Calculated properties

We ran r2SCAN+rVV10 on ordered CGe0.5Si0.5 in R3m (under biaxial strain of -1% in the (0001) plane) and found that its average volume per atom is 11.8 Å^3/atom.
When O6 Ta2 Zn1 in C2 is calculated with r2SCAN, the average volume per atom is 12.5 Å^3/atom. When O6 Ta2 Zn1 (Pbcn) is measured, the volume is 11.32 Å³/atom (diffraction).
When O in P4_2/mnm (under an applied pressure of 6 GPa) is calculated with rev-vdW-DF2, the average volume per atom is 12.2 Å^3/atom.
When Ag1 Au1 Pd2 Sn4 in P-3m1 (+1.5% strain applied along the [0001] axis) is calculated with OFR2, the average volume per atom is 21.1 Å^3/atom.